crystal  space group  functional  computed band gap with spin-orbit coupling [eV]  lab value
NaSnSb  #186  r²SCAN+rVV10  0.00  -
Y₂TaRh₄Ge₃  #115  DFT-r2SCAN  0.00  -
Mg₅Au₆Al  #71  DFT-r2SCAN  0.00  -
LaAuSb₂  #139  r²SCAN+rVV10  0.00  LaAuSb2 (P4/nmm): band gap 0 eV (a metal, no gap)